Simulation summary

We ran DFT-LDA on TaCoGa2 [Cmcm] and found that its electronic density of states near the Fermi level (within about 0.2 eV) is 0.510 states/eV per atom.
When tetragonal Ag2Pd5Zr [I4/mmm] is calculated with WC, the electronic density of states near the Fermi level (within about 0.2 eV) is 0.341 states/eV per atom.
When tetragonal AlCu2Zr5 [I4/mmm] is calculated with rSCAN, the electronic density of states near the Fermi level (within about 0.2 eV) is 0.765 states/eV per atom.
When tetragonal ScCaSb2 [I4/mmm] (+3.6% biaxial strain in (001), no Poisson relaxation) is calculated with DFT-LDA, the electronic density of states near the Fermi level (within about 0.2 eV) is 0.703 states/eV per atom, the strain energy is 21.66 meV per atom and the average in-plane stress (tensile positive) is 3.392 GPa.
When tetragonal Ru8Co [I4/mmm] (keeping the CoNi8 lattice) is calculated with HSE06 hybrid DFT, the electronic density of states near the Fermi level (within about 0.2 eV) is 0.635 states/eV per atom.
We ran rev-vdW-DF2 on tetragonal ZnSe [I4/mmm] and found that its electronic density of states near the Fermi level (within about 0.2 eV) is 0.190 states/eV per atom and its ⟨vF⟩ is 4.003 10⁵ m/s.
We ran HISS on L12 TiIr3 [Pm-3m] (at 2 GPa) and found that its electronic density of states near the Fermi level (within about 0.2 eV) is 0.407 states/eV per atom and its ⟨vF⟩ is 6.246 10⁵ m/s.
We ran r2SCAN+D3(BJ) on trigonal Zr3Se2Te4 [P-3m1] (-2.25% biaxial strain parallel to (0001)) and found that its electronic density of states near the Fermi level (within about 0.2 eV) is 0.259 states/eV per atom and its average in-plane stress (tensile positive) is -2.128 GPa.
We ran r2SCAN meta-GGA on Mg3VNi4 [R-3m] (-1.6% uniaxial strain along [11-20]) and found that its electronic density of states near the Fermi level (within about 0.2 eV) is 0.752 states/eV per atom, its strain energy is 1.550 meV per atom and its uniaxial stress σ (positive in tension) is -2.214 GPa.
When rhombohedral HfLaP2 [R-3m] is calculated with AM05, the electronic density of states near the Fermi level (within about 0.2 eV) is 0.365 states/eV per atom, the ⟨vF⟩ is 6.527 10⁵ m/s, the VRH shear modulus G is 65.93 GPa, the Hill-averaged Young's modulus is 165.1 GPa, the second-order elastic constant C11 is 188.4 GPa and the second-order elastic constant C12 is 52.03 GPa.
When rhombohedral Ni3Co3Ru [R3m] (+0.75% biaxial strain parallel to (0001)) is calculated with DFT (PBEsol), the electronic density of states near the Fermi level (within about 0.2 eV) is 1.366 states/eV per atom, the spin polarisation near the Fermi level is -53.07 %, the max. atomic spin moment ms is 1.724 μ_B, the strain energy is 2.088 meV per atom and the average in-plane stress (tensile positive) is 3.869 GPa.
We ran optPBE-vdW on rhombohedral SnGe3 [R3m] and found that its electronic density of states near the Fermi level (within about 0.2 eV) is 0.060 states/eV per atom.
We ran HSE06 hybrid DFT on cubic AlAg7 [Fm-3m] and found that its electronic density of states near the Fermi level (within about 0.2 eV) is 0.141 states/eV per atom.
Experiment gives PdUAs2 (P4/nmm) an ordered moment of 1.69 μB (for U, at 8.7 K, by neutron diffraction). We ran HISS on tetragonal PdUAs2 [P4/nmm] and found that its electronic density of states near the Fermi level (within about 0.2 eV) is 0.331 states/eV per atom, its spin polarisation near the Fermi level is 41.97 % and its max. atomic spin moment ms is 1.881 μ_B.
We ran DFT-LDA on orthorhombic Ag3Co3W2 [Amm2] (at 7.5 gigapascals) and found that its electronic density of states near the Fermi level (within about 0.2 eV) is 0.961 states/eV per atom.
We ran MS2 on cubic MoC [F-43m] and found that its electronic density of states near the Fermi level (within about 0.2 eV) is 0.613 states/eV per atom, its ⟨vF⟩ is 3.674 10⁵ m/s and its energy relative to the WC-type phase is 698.8 meV per atom.
When orthorhombic Pt4Ir [Immm] is calculated with r2SCAN meta-GGA, the electronic density of states near the Fermi level (within about 0.2 eV) is 1.416 states/eV per atom.
We ran HSE12s on tetragonal Ru3Ti5 [P4/mmm] (+2.4% biaxial strain parallel to (100)) and found that its electronic density of states near the Fermi level (within about 0.2 eV) is 0.589 states/eV per atom.
When tetragonal CrNb8 [I4/mmm] is calculated with vdW-DF-C09, the electronic density of states near the Fermi level (within about 0.2 eV) is 1.356 states/eV per atom.
We ran LAK on orthorhombic Co2SrO3 [Cmmm] and found that its electronic density of states near the Fermi level (within about 0.2 eV) is 0.158 states/eV per atom and its spin polarisation near the Fermi level is -77.02 %.
When tetragonal Nb5Se4 [I4/m] (keeping the Hf5Se4 lattice) is calculated with HSE06 hybrid DFT, the electronic density of states near the Fermi level (within about 0.2 eV) is 0.400 states/eV per atom.
When rhombohedral Cu4CaAs2 [R-3m] (+1.2% [11-20]/[1-100] shear strain) is calculated with r2SCAN meta-GGA, the electronic density of states near the Fermi level (within about 0.2 eV) is 0.183 states/eV per atom, the strain energy is 0.360 meV per atom and the shear stress is 0.606 GPa.
We ran DFT-LDA on monoclinic ZnAuCu3 [C2/c] and found that its electronic density of states near the Fermi level (within about 0.2 eV) is 0.289 states/eV per atom.
We ran HSE06 hybrid DFT on tetragonal NbGe2 [I4/mmm] (+0.75% biaxial strain parallel to (001)) and found that its electronic density of states near the Fermi level (within about 0.2 eV) is 0.257 states/eV per atom, its ⟨vF⟩ is 8.376 10⁵ m/s, its strain energy is 1.820 meV per atom and its average in-plane stress (tensile positive) is 2.639 GPa.